[DFT (PBEsol)] face-centered cubic metallic rhodium: V/N = 13.5 Å³ per atom [measured: volume 13.75 Å³/atom (diffraction)]
[DFT (PBEsol)] CaCdPb [P-62m, no. 189], +2% uniaxial strain along [1-100]: V/N = 27.0 Å³ per atom
[DFT (PBE)] V3Au2Zn [I-42d, no. 122]: V/N = 16.7 Å³ per atom
[GFN1-xTB (tight binding)] TaSi3C4 [P3m1]: V/N = 11.9 Å³ per atom